Simulation summary

marrite (PbAgAsS$_{3}$); hybrid DFT (HSE06); calculated smallest direct gap: 2.061 eV
CaHOAt (C2/m), (010)-oriented surface, 10.4 Å film; hybrid DFT (HSE06); calculated smallest direct gap: 4.081 eV
Zn$_{2}$SeTe (I$\bar{4}$2d), (110)-oriented surface, 10.4 Å film; hybrid DFT (HSE06); calculated smallest direct gap: 2.632 eV; vs observed: bulk ZnSe0.5Te0.5 (alloy, F-43m): band gap = 2.12 eV
Na5HCl4 (R-3m), (11-20) surface, 7.8 Å film; hybrid DFT (HSE06); calculated smallest direct gap: 4.189 eV
Ga$_{2}$In$_{2}$Se$_{5}$Te (Cm); HSE06+D3(BJ); calculated smallest direct gap: 0.924 eV
LaFI$_{2}$ (P6$_{3}$/mmc), nanosheet, 4 layers; BLYP+D3(BJ); calculated smallest direct gap: 2.522 eV
Al2O3 (P21/c), (010) surface, 6.0 Å film; mBEEF; calculated smallest direct gap: 4.642 eV; vs observed: bulk Al2O3 (R-3c): band gap = 9.0 eV
GaAgSTe (Cc), (010)-oriented surface, 12.7 Å film; hybrid DFT (HSE06); calculated smallest direct gap: 2.165 eV
BiCuSF$_{2}$ (Cmcm), (110)-oriented surface, 11.0 Å film; hybrid DFT (HSE06); calculated smallest direct gap: 3.550 eV
BeZnTe2 (I-42d), (110) surface, 10.3 Å film; hybrid DFT (HSE06); calculated smallest direct gap: 2.898 eV
CdTe (cadmium telluride) (Pbca), (010)-oriented surface, 9.2 Å film; hybrid DFT (HSE06); calculated smallest direct gap: 2.407 eV; vs observed: bulk CdTe (zinc blende, F-43m): band gap = 1.47 eV (298 K)
AsSeCl (C2/m), nanosheet, 2 layers; HSE12; calculated smallest direct gap: 2.046 eV; hole mass (harmonic mean over directions): 0.697 m_e
AgYSe$_{2}$ (P$\bar{3}$m1), (11$\bar{2}$0)-oriented surface, 12.1 Å film; hybrid DFT (HSE06); calculated smallest direct gap: 2.497 eV
CsH$_{2}$N (P2$_{1}$/m); DFT (r2SCAN); calculated smallest direct gap: 2.546 eV
Hg$_{2}$MgSe$_{3}$ (Imm2), (100)-oriented surface, 8.6 Å film; hybrid DFT (HSE06); calculated smallest direct gap: 1.914 eV
SrGaAlSe4 (No. 125), (100) facet, 7.7 Å thick film; r2SCAN+D3(BJ)-ATM; calculated smallest direct gap: 2.961 eV